MoTlOCl4 (space group C2) (ε_biax = -1.5% in the (100) plane) was studied in vdW-DF-C09, where its maximum site-projected spin moment equals 0.744 Bohr magnetons, its energy relative to the unstrained structure equals 1.854 meV per atom and its average in-plane stress (tensile positive) equals -0.766 GPa.
Ra3Sr2CaSe3Te3 (space group Cm) was studied in DD-r²SCANH, where its calculated band gap equals 3.2 eV.
Mg2CdZnO4 (space group P4mm) was studied in GGA-PBEsol (remark: without LO-TO splitting), where its top zone-centre optical mode equals 562 1/cm.
Mg2SO (space group Cmmm) was studied in r²SCAN+D3(BJ), where its E_form equals -2.2 eV per atom.
Within r²SCAN, anti-CdI2-type dititanium oxide (+2% axial strain in the [1-100] direction) is found to have an electronic DOS in a window of about ±0.2 eV centered on the Fermi energy of 0.324 states/eV per atom, a mean carrier speed at the Fermi energy of 4.179 10⁵ m/s, an energy relative to the unstrained structure of 4.284 meV per atom and a uniaxial stress σ (positive in tension) of 5.708 GPa.
Within GGA-PBEsol, Cu2SnS3 (dicopper tin trisulfide) (space group Imm2) (ε_biax = -2% in the (001) plane) (remark: without LO-TO splitting) is found to have a top zone-centre optical mode of 349 1/cm.
AuGa (space group P-6m2) was studied in LAK, where its calculated band gap equals 0.0 eV. Experimentally, AuGa (B31) has a band gap of 0 eV (a metal, no gap).
ordered Mg0.25Cd0.75Te (space group P3m1) (+1% axial strain in the [1-100] direction) was studied in GGA-PBEsol (remark: without LO-TO splitting), where its top zone-centre optical mode equals 255 1/cm.
SrAl2Se4 (space group P4/nbm) was studied in AM05, where its effective mass of electrons equals 0.40 m₀.
CuAu7Ag2 (space group C2) was studied in GGA-PBEsol, where its E_form equals 0.0 eV per atom.
Within DD-PBE0, SnGeSeTe (space group P21/m) (remark: doubtful: the step to a band edge, which was taken from another method's bands, may not hold here) is found to have a calculated band gap of 0.6 eV.
NaTlTe2 (space group P-4m2) was studied in PET-MAD-S 1.6 (machine-learned potential), where its average volume per atom equals 40 Å^3/atom.
CaZrO3 (calcium zirconium oxide) (space group R-3c) was studied in GGA-PBEsol, where its average volume per atom equals 13 Å^3/atom. In the lab, CaZrO3 (Pm-3m) shows a volume of 12.99 Å³/atom (diffraction).
orthorhombic beryllium silicon nitride (under an applied pressure of 2.5 GPa) was studied in PET-OMat-S (machine-learned potential), where its average volume per atom equals 8 Å^3/atom. As measured, BeSiN2 (Pna21) at ambient pressure has a volume of 8.36 Å³/atom (diffraction).
BeSiP2 (space group Pna21) was studied in SevenNet-0 (machine-learned potential), where its wavenumber of the lowest-lying optical phonon at the Brillouin zone centre (negative if imaginary) equals 122.0 1/cm.
Pd2P4S11O (space group P2) was studied in r²SCAN, where its effective mass of electrons equals 1.10 m₀.